DFT results

formula	space group	case	functional	remark	result	experiment
Al$_{5}$Ga$_{3}$N$_{8}$	C222, orthorhombic	+0.75% uniaxial deformation along [100]	r2SCAN	doubtful	hole mass (harmonic mean over directions) 0.609 m_e	-
Mn$_{3}$WO$_{6}$	R-3, rhombohedral	-	rSCAN	not the ground state	hole mass (harmonic mean over directions) 2.353 m_e; largest spin moment on one atom 4.482 μB	Mn3WO6 (Ni3TeO6-type, R3): ordered moment = 4.4 μB (for Mn, 5 K, neutron powder diffraction)
wolframite-type scandium tantalate	-	-	vdW-DF-C09	-	hole mass (harmonic mean over directions) 3.008 m_e	-
C$_{2}$N$_{2}$S	Cmce, orthorhombic	-	r2SCAN+D4	-	hole mass (harmonic mean over directions) 2.011 m_e	-